DFT results

Task: estimate the DFT-r2SCAN result for Si on the Al site in Ti2IrPtCu2Al2 (space group P-4m2) (sublattice concentration 1/8).
Answer: lattice parameter a 4.298 angstrom, unit cell dimension c 6.076 angstrom, ⟨d_NN⟩ (dopant site, 8-fold coordination) 2.610 angstrom and volumetric strain based on volume per atom -0.440 %

Q: What does DFT-HSE06 give for Y5NiSe4(110) (space group I4/m) (12.6 Å slab)?
A: The electronic density of states near the Fermi level (within about 0.2 eV) is 0.586 states/eV per atom.

Q: What does r2SCAN+SOC give for V substituting for Nb in TaNb2W4Mo (space group Pmmm) (1 in 8)?
A: The electronic density of states near the Fermi level (within about 0.4 eV) is 0.522 states/eV per atom.

Q: What does DD-r2SCANH give for Cd3SnSe4 (space group I-42m)?
A: The computed largest E_g near the Fermi energy is 1.846 eV and the computed energy of the lowest unoccupied state relative to the highest occupied state is 1.846 eV.

Q: What does DFT-r2SCAN give for Ba2Ta5O9 (space group P4/mmm)?
A: The lattice parameter a is 4.175 angstrom and the unit cell dimension c is 12.22 angstrom.

Q: What does DFT-PBEsol give for Nb6Mo (space group C2/m)?
A: The computed bandgap energy is 0.00 eV.

Q: What does DFT-r2SCAN give for Co substituting for Pd in La3Pd2Ni7 (space group C2/m) (1 in 6)?
A: The ΔE_sub is 1.20 eV.

Q: What does DFT-r2SCAN give for Sb on the Pb site in Y3PbC (space group Pm-3m) (sublattice concentration 1/8)?
A: The ΔE_sub is -0.31 eV.

Task: estimate the PET-OMAD-S+D3(BJ) (machine-learned potential) result for Te4As3PS2 (space group Cm).
Answer: ΔH_f -0.07 eV/atom

Q: What does DFT-PBEsol give for La2IrNi4Sb3 (space group P-4m2)?
A: The electronic density of states near the Fermi level (within about 0.4 eV) is 0.896 states/eV per atom.

Q: What does DFT-PBEsol give for Fe2Al3 (space group I4/mmm)?
A: The average volume per atom is 12.1 Å3/atom.

Task: estimate the r2SCAN+rVV10 result for Ga2GeTe(110) (space group I-42d) (4.2 Å slab).
Answer: ionization potential (IP) 5.24 eV

Q: What does DFT-r2SCAN give for Ca on the La site (9-fold site) in La2Pt2Ge3 (space group P21/m) (sublattice concentration 1/8)?
A: The ΔE_sub is 0.90 eV.

Q: What does vdW-DF-cx give for ZrO2 (space group Pnma)?
A: The average volume per atom is 14.1 Å3/atom.
In experiments on ZrO2 (P21/c), the volume is 11.70 Å³/atom (diffraction).

Q: What does DFT-HSE06 give for Ti on the Sc site in ScNbAs (space group P4/nmm) (sublattice concentration 1/8)?
A: The electronic density of states near the Fermi level (within about 0.4 eV) is 0.382 states/eV per atom.

Task: estimate the DFT-HSE06 result for a (100) film of Sc3SiSe (thickness t ≈ 15 Å (ordered-cell indices)).
Answer: computed bandgap energy 0.00 eV

Task: estimate the DFT-HSE06 result for Pt4Zn3Ga(100) (space group I4/mmm) (10.0 Å slab).
Answer: electronic density of states near the Fermi level (within about 0.2 eV) 0.299 states/eV per atom

Task: estimate the HLE17 result for a sheet of HfSnS4 (space group C2/c) (1 layer thick).
Answer: E_vac − E_CBM 6.96 eV

Task: estimate the DFT (LDA) result for SrAuBiSe3(010) (space group P21/m) (12.2 Å slab).
Answer: ionization potential (IP) 5.40 eV

Task: estimate the DFT-r2SCAN result for La2Ru2Al (space group C2/c).
Answer: elastic-constant Debye temperature T_D 237.3 K

Task: estimate the DFT-HSE06 result for P substituting for B (site 2 of 2) in Co5NiB2 (space group Pmn21) (1 in 8) (remark: doubtful: the run may have ended in a false, metastable or unconverged electronic or spin state).
Answer: electronic density of states near the Fermi level (within about 0.4 eV) 0.241 states/eV per atom, spin polarization near the Fermi level -15.07 %, net magnetic moment of the simulation cell (spin only) 32.02 μ_B and max. atomic spin moment m_s 1.830 μ_B

Q: What does MS0 give for K2SCl6 (space group Fm-3m)?
A: The direction-averaged hole mass m_h (harmonic mean) is 2.093 m0.

Task: estimate the DFT-HSE06 result for BaMo3Te3(0001) (space group P63/m) (11.4 Å slab) (remark: doubtful: it includes the strain energy of another functional's geometry).
Answer: specific surface energy 0.75 J/m^2

Task: estimate the DFT-PBEsol result for Mo4Cr(110) (space group I4/m) (4.9 Å slab).
Answer: work function Φ 4.32 eV